{"compound": "tantalum arsenide (TaAs)", "space_group": "#109", "system": "shear strain of +1.5% between the [001] and [110] directions", "method": "vdW-DF2", "remark": "without LO-TO splitting", "highest-frequency Γ mode without LO–TO splitting [cm⁻¹]": 234, "experiment": "unstrained TaAs (non-centrosymmetric body-centred tetragonal, I41md): highest zone-centre phonon 260.9 cm⁻¹ (single crystal, 300 K, polarized Raman scattering)"}